First-principles data

crystal, symmetry, case, theory, remark, result, measured
Li3NbO4, I4/mmm, -, DFT-PBEsol, without LO-TO splitting, ω_max(Γ) 683 cm⁻¹, -
rhombohedral In4PbP4Se, R3m, -, PET-OMat-S (machine-learned potential), without LO-TO splitting, ω_max(Γ) 293 cm⁻¹, -
orthorhombic SnMg2GeN4, Pmn2_1, -, DFT-r2SCAN, -, longest Ge bond length in the first coordination shell 1.882 Å, -
Pb2CoZnO2Se2, P3m1, -, DFT-PBEsol, not the ground state, isotropic shear modulus μ (Hill approximation) 21.68 GPa; isotropic Young's modulus in the Voigt–Reuss–Hill (VRH) scheme 58.54 GPa; c11 91.70 GPa; c12 48.59 GPa; c13 53.53 GPa; c33 91.49 GPa, -
hexagonal Ga2CuAuO4, P-6m2, -, DFT-PBEsol, -, c33 476.6 GPa; c44 29.88 GPa; VRH Poisson's ratio 0.342; polycrystalline longitudinal elastic wave velocity v_l 5.473 km s⁻¹; aggregate shear-wave velocity V_S 2.682 km s⁻¹; Debye temperature derived from elastic moduli 398.1 K, -
InGa4P3As2, I-4m2, -, DFT-HSE06, -, calculated minimum vertical band gap 1.639 eV; hole effective mass (harmonic mean over directions) 0.199 m_e; isotropic shear modulus μ (Hill approximation) 47.11 GPa; isotropic Young's modulus in the Voigt–Reuss–Hill (VRH) scheme 117.5 GPa; c11 148.8 GPa; c12 27.37 GPa, -
orthorhombic magnesium metasilicate, Ibam, -, SevenNet-0 (machine-learned potential), -, average volume per atom 14.4 Å^3/atom, MgSiO3 (Pbca): volume 10.43 Å³/atom (diffraction)
Hf2WNi, P4/mmm, on the lattice of Ti2WNi, DFT-HSE06, -, electronic density of states near the Fermi level (within about 0.2 eV) 0.593 states/eV per atom; ⟨v_F⟩ 4.929 10⁵ m/s, -